First-principles data

Task: estimate the r²SCAN result for Ga2NBr (P-6m2).
Answer: calculated electronic band gap 0.71 eV

Q: What does LDA give for TaTi3O8 (C222)?
A: The calculated electronic band gap is 0.00 eV.

Task: estimate the PBE+D3(BJ) result for Zn3InGaO6 (R3m) (+3% uniaxial strain along [0001]).
Answer: calculated electronic band gap 0.82 eV
In experiments on Zn3InGaO6 (amorphous), the optical gap is 2.95 eV (298 K, nominal target composition, film Zn content differs, Tauc plot).

Task: estimate the LDA (VWN) result for ordered HgCl0.5I0.5 (I4mm) (+3% uniaxial strain along [110], other dimensions held).
Answer: calculated electronic band gap 1.70 eV

Task: estimate the PBEsol result for SnSi6C7 (R3m).
Answer: calculated electronic band gap 0.41 eV

Task: estimate the HSE06+D3(BJ)-ATM result for Mg4As2S (P-6m2).
Answer: calculated electronic band gap 1.31 eV

Task: estimate the PBE result for monoclinic NaOH (P21/m) (+0.8% uniaxial strain along [001]).
Answer: calculated electronic band gap 2.83 eV

Task: estimate the PBEsol result for AlB2N2P (Cm) (-1% uniaxial strain along [001]).
Answer: calculated electronic band gap 0.54 eV

Task: estimate the WC result for ordered Na0.5Li0.5NbO3 (R3) (-0.8% uniaxial strain along [0001]).
Answer: calculated electronic band gap 3.25 eV

Q: What does HSE06 give for c-zirconia (at 8 GPa)?
A: The calculated electronic band gap is 5.19 eV.
In experiments on ZrO2 (cubic fluorite, Fm-3m) at ambient pressure, the band gap is 5.8 eV (indirect).

Q: What does PBE give for NaTl (Fd-3m)?
A: The calculated electronic band gap is 0.00 eV.

Q: What does PBE0@PBE give for Al2PAs (R3m) (-3.6% biaxial strain in the (11-20) plane, other dimensions held)?
A: The calculated electronic band gap is 2.28 eV.

Q: What does AM05 give for C (carbon) (R-3m)?
A: The calculated electronic band gap is 0.00 eV.
In experiments on C (diamond, Fd-3m), the band gap is 5.45 eV (298 K).

Task: estimate the r²SCAN result for MoTiCN (Pm) (on the lattice of CrTiCN).
Answer: calculated electronic band gap 0.00 eV

Task: estimate the mBJ result for Na3MnCPO7 (P21/m) (-0.8% uniaxial strain along [010]).
Answer: calculated electronic band gap 4.80 eV

Task: estimate the GW (G0W0 from PBE) result for Ga3InO6 (Cm).
Answer: calculated electronic band gap 3.57 eV
As measured, (In0.25Ga0.75)2O3 (alloy) has a band gap of 4.55 eV (PLD film).

Q: What does r²SCAN give for La3YO6 (Pm) (-1% biaxial strain in the (001) plane)?
A: The calculated electronic band gap is 4.18 eV.

Q: What does LDA give for spinel MgNi2O4 (no spin)?
A: The calculated electronic band gap is 0.00 eV.

Task: estimate the PBE result for Sr2ZrRuO6 (P4/mmm) (at 4 GPa).
Answer: calculated electronic band gap 0.00 eV

Q: What does GLLB-SC give for ordered Al0.5In1.5O3 (R3) (-3% biaxial strain in the (10-10) plane)?
A: The calculated electronic band gap is 3.64 eV.

Q: What does revTPSS give for BaPbO2S (P4/mmm) (at 3 GPa)?
A: The calculated electronic band gap is 0.00 eV.

Q: What does RPBE give for Cu2AlGaO4 (P-3m1)?
A: The calculated electronic band gap is 1.24 eV.
As measured, CuAl0.5Ga0.5O2 (alloy, R-3m) has a band gap of 2.84 eV (optical absorption).

Q: What does HSE06@PBE give for thortveitite-type indium disilicate (+3% biaxial strain in the (100) plane, other dimensions held)?
A: The calculated electronic band gap is 4.41 eV.

Task: estimate the revPBE result for ordered HgS0.5Se0.25Te0.25 (P3m1).
Answer: calculated electronic band gap 0.00 eV

Task: estimate the PBEsol result for cubic strontium hafnate (Pm-3m) (at 8 GPa).
Answer: calculated electronic band gap 3.74 eV
As measured, SrHfO3 (cubic perovskite, Pm-3m) at ambient pressure has a band gap of 6.1 eV.

Task: estimate the RPBE result for HfSiO4 (I-4m2).
Answer: calculated electronic band gap 3.90 eV
When HfSiO4 (amorphous) is measured, the band gap is 6.0 eV.

Q: What does GLLB-SC give for ordered W0.5Mo0.5SSe (P3m1) (+1% biaxial strain in the (0001) plane) (remark: doubtful: the k-points may have missed a band edge, or a crossing of bands)?
A: The calculated electronic band gap is 1.13 eV.
When W0.5Mo0.5SSe (alloy, P63/mmc) is measured, the optical gap is 1.74 eV (nanostructure, UV-Vis absorbance).

Task: estimate the HSE06@PBE result for ordered LiTa0.5Nb0.5O3 (R3).
Answer: calculated electronic band gap 5.44 eV

Task: estimate the HSE06@PBE result for CdZn2S3 (R3) (-2% biaxial strain in the (0001) plane).
Answer: calculated electronic band gap 2.59 eV

Q: What does PBE give for ordered Cs0.5Li0.5PbCl3 (P4/mmm)?
A: The calculated electronic band gap is 2.26 eV.

Task: estimate the LDA result for CoCdZn4O6 (R3).
Answer: calculated electronic band gap 0.00 eV

Task: estimate the mBJ result for Na2NbBiO6 (R-3).
Answer: calculated electronic band gap 1.75 eV